First-principles data

compound & space group & case & method & result & measured \\
\hline
marcasite-type RuAs$_2$ & - & - & PBEsol & unit-cell parameter a 5.431 angstrom; unit-cell parameter b 6.171 angstrom; lattice constant c 2.967 angstrom; crystal density 8.380 g cm⁻³; mean NN distance 2.435 angstrom & a = 5.41, b = 6.17 Å (on the paper's own axes), density = 8.25 g/cm³ (marcasite, from X-ray cell) \\
KLiSe & P4/nmm & +0.75% biaxial strain in the (110) plane & PBEsol & unit-cell parameter a 4.466 angstrom; lattice constant c 7.241 angstrom; crystal density 2.874 g cm⁻³; mean NN distance 2.863 angstrom; smallest first-neighbour distance of potassium 3.311 angstrom; maximum distance from K to its first-shell neighbors 3.380 angstrom & unstrained KLiSe (P4/nmm): a = 4.517, c = 7.241 Å (Guinier X-ray powder diffraction) \\
vacancy-ordered double perovskite Cs$_2$TeI$_6$ & - & pressurized to 1 GPa & r2SCAN & unit-cell parameter a 11.61 angstrom; crystal density 4.901 g cm⁻³; mean NN distance 3.197 angstrom; smallest first-neighbour distance of tellurium 2.938 angstrom; maximum distance from Te to its first-shell neighbors 2.938 angstrom; volumetric change -7.041 % & Cs2TeI6 (K2PtCl6 type, Fm-3m) at ambient pressure: density = 4.83 g/cm³ (calculated from X-ray cell, X-ray powder diffraction); Cs2TeI6 (cubic, Fm-3m) at ambient pressure: a = 11.72 Å \\
TiSiC2 & P-4m2 & -1.6% biaxial strain in the (110) plane & PBEsol & unit-cell parameter a 3.186 angstrom; lattice constant c 4.533 angstrom; crystal density 3.609 g cm⁻³; mean NN distance 1.930 angstrom; smallest first-neighbour distance of carbon 1.903 angstrom; maximum distance from C to its first-shell neighbors 2.010 angstrom & - \\
rhombohedral perovskite KNbO$_3$ & - & -2.25% biaxial strain parallel to (0001) & PBEsol & unit-cell parameter a 5.529 angstrom; lattice constant c 7.054 angstrom; crystal density 4.801 g cm⁻³; mean NN distance 2.074 angstrom; smallest first-neighbour distance of oxygen 1.902 angstrom; maximum distance from O to its first-shell neighbors 2.071 angstrom & unstrained KNbO3 (distorted perovskite, Amm2): density = 4.62 g/cm³ \\
rutile GeO$_2$ & - & -1.5% biaxial strain parallel to (001) & PBEsol & unit-cell parameter a 4.364 angstrom; lattice constant c 2.915 angstrom; crystal density 6.260 g cm⁻³; mean NN distance 1.885 angstrom; smallest first-neighbour distance of oxygen 1.885 angstrom; maximum distance from O to its first-shell neighbors 1.888 angstrom & unstrained GeO2 (rutile, P42/mnm): a = 4.39, c = 2.86 Å; unstrained GeO2 (tetragonal, P42/mnm): density = 6.24 g/cm³ \\
MoP & P-6m2 & +1.5% uniaxial strain along [1-100] & PBEsol & unit-cell parameter a 3.240 angstrom; lattice constant c 3.162 angstrom; crystal density 7.403 g cm⁻³; mean NN distance 2.440 angstrom; smallest first-neighbour distance of phosphorus 2.440 angstrom; maximum distance from P to its first-shell neighbors 2.448 angstrom & unstrained MoP (WC-type hexagonal, P-6m2): a = 3.226 Å (single crystal, 300 K, single-crystal X-ray diffraction); unstrained MoP (hexagonal, P-6m2): density = 7.34 g/cm³ (298 K) \\
antifluorite Li$_2$S & Fm$\bar{3}$m & - & PBEsol & unit-cell parameter a 5.655 angstrom; crystal density 1.688 g cm⁻³; mean NN distance 2.449 angstrom; average bond length from S to its 8 closest atoms 2.449 angstrom & a = 5.71 Å (fluorite, X-ray diffraction), density = 1.64 g/cm³ \\
rock salt LaTe & - & - & PBEsol & unit-cell parameter a 6.391 angstrom; crystal density 6.782 g cm⁻³; mean NN distance 3.195 angstrom; smallest first-neighbour distance of tellurium 3.195 angstrom; maximum distance from Te to its first-shell neighbors 3.195 angstrom & a = 6.43 Å (NaCl structure, X-ray powder diffraction), density = 6.68 g/cm³ (cubic, theoretical density) \\
tetragonal LaC$_2$ & - & -1% biaxial strain parallel to (001) & PBEsol & unit-cell parameter a 3.853 angstrom; lattice constant c 6.537 angstrom; crystal density 5.576 g cm⁻³; mean NN distance 1.737 angstrom; smallest first-neighbour distance of lanthanum 2.621 angstrom; maximum distance from La to its first-shell neighbors 2.800 angstrom & unstrained LaC2 (C11, I4/mmm): a = 3.93, c = 6.56 Å; unstrained LaC2 (tetragonal, I4/mmm): density = 5.29 g/cm³ (298 K) \\
CsCl-type MgPd & - & - & PBEsol & unit-cell parameter a 3.145 angstrom; crystal density 6.979 g cm⁻³; mean NN distance 2.724 angstrom & a = 3.12 Å (diffraction) \\
hexagonal WC & P$\bar{6}$m2 & - & PBEsol & unit-cell parameter a 2.898 angstrom; lattice constant c 2.828 angstrom; crystal density 15.81 g cm⁻³; mean NN distance 2.191 angstrom; average bond length from W to its 6 closest atoms 2.191 angstrom & a = 2.9, c = 2.8 Å (hexagonal), density = 15.77 g/cm³ (X-ray) \\
sulvanite Cu3NbSe4 & P-43m & - & PBEsol & unit-cell parameter a 5.600 angstrom; crystal density 5.667 g cm⁻³; mean NN distance 2.433 angstrom & a = 5.655 Å (powder XRD) \\
half-Heusler HfNiSn & F$\bar{4}$3m & - & PBEsol & unit-cell parameter a 6.035 angstrom; crystal density 10.76 g cm⁻³; mean NN distance 2.613 angstrom & a = 6.076 Å (laboratory powder XRD), density = 10.5 g/cm³ (AgAsMg type, powder, X-ray density) \\
Sc$_2$InN$_3$ & I4/mmm & -0.75% biaxial strain parallel to (001) & PBEsol & unit-cell parameter a 3.178 angstrom; lattice constant c 13.76 angstrom; crystal density 5.898 g cm⁻³; mean NN distance 2.217 angstrom; smallest first-neighbour distance of nitrogen 2.202 angstrom; maximum distance from N to its first-shell neighbors 2.363 angstrom & - \\
BeZnS$_2$ & P3m1 & -3% biaxial strain parallel to (0001) & PBEsol & unit-cell parameter a 3.486 angstrom; lattice constant c 6.042 angstrom; crystal density 3.617 g cm⁻³; mean NN distance 2.132 angstrom; smallest first-neighbour distance of zinc 2.247 angstrom; maximum distance from Zn to its first-shell neighbors 2.286 angstrom & - \\
RuGa & R$\bar{3}$m & - & PBEsol & unit-cell parameter a 4.230 angstrom; lattice constant c 5.177 angstrom; crystal density 10.61 g cm⁻³; mean NN distance 2.589 angstrom; average bond length from Ru to its 8 closest atoms 2.590 angstrom & - \\
fergusonite LaNbO4 & C2/c & at 8 GPa & PBEsol & unit-cell parameter a 7.107 angstrom; unit-cell parameter b 11.10 angstrom; lattice constant c 5.072 angstrom; crystal density 6.380 g cm⁻³; mean NN distance 1.964 angstrom; smallest first-neighbour distance of lanthanum 2.383 angstrom & LaNbO4 (monoclinic fergusonite, C2/c): a = 5.558, b = 11.529, c = 5.201 Å (300 K, I2/a setting, powder XRD, on the paper's own axes); LaNbO4 (monoclinic, C2/c) at ambient pressure: density = 5.906 g/cm³ (powder, X-ray density, XRD unit cell) \\
GaBP$_2$ & P3m1 & - & PBEsol & unit-cell parameter a 3.488 angstrom; lattice constant c 5.907 angstrom; crystal density 3.801 g cm⁻³; mean NN distance 2.074 angstrom; smallest first-neighbour distance of gallium 2.246 angstrom; maximum distance from Ga to its first-shell neighbors 2.332 angstrom & - \\
LaCo$_2$B$_2$ & I4/mmm & +3% uniaxial strain parallel to [001] & PBEsol & unit-cell parameter a 3.535 angstrom; lattice constant c 10.44 angstrom; crystal density 7.087 g cm⁻³; mean NN distance 2.184 angstrom; smallest first-neighbour distance of lanthanum 3.049 angstrom; maximum distance from La to its first-shell neighbors 3.535 angstrom & unstrained LaCo2B2 (I4/mmm): a = 3.61, c = 10.2 Å (polycrystal, powder X-ray diffraction) \\
zinc blende AlP & - & pressurized to 3 GPa & PBEsol & unit-cell parameter a 5.410 angstrom; crystal density 2.431 g cm⁻³; mean NN distance 2.343 angstrom; smallest first-neighbour distance of phosphorus 2.343 angstrom; maximum distance from P to its first-shell neighbors 2.343 angstrom; volumetric change -3.187 % & AlP (F-43m) at ambient pressure: a = 5.467 Å; AlP (cubic, F-43m) at ambient pressure: density = 2.4 g/cm³ (300 K) \\
bcc Cr & - & - & PBEsol & unit-cell parameter a 2.812 angstrom; crystal density 7.765 g cm⁻³; mean NN distance 2.435 angstrom; smallest first-neighbour distance of chromium 2.435 angstrom; maximum distance from Cr to its first-shell neighbors 2.435 angstrom & a = 2.885 Å (bcc, 293 K), density = 7.16 g/cm³ (bcc) \\
Ge$_5$Si & I$\bar{4}$m2 & - & PBEsol & unit-cell parameter a 3.979 angstrom; lattice constant c 16.87 angstrom; crystal density 4.863 g cm⁻³; mean NN distance 2.429 angstrom & - \\
Ca$_2$PI & R$\bar{3}$m & - & PBEsol & unit-cell parameter a 4.243 angstrom; lattice constant c 21.96 angstrom; crystal density 3.463 g cm⁻³; mean NN distance 2.949 angstrom; smallest first-neighbour distance of iodine 3.334 angstrom; maximum distance from I to its first-shell neighbors 3.334 angstrom & a = 4.31, c = 22.19 Å (diffraction) \\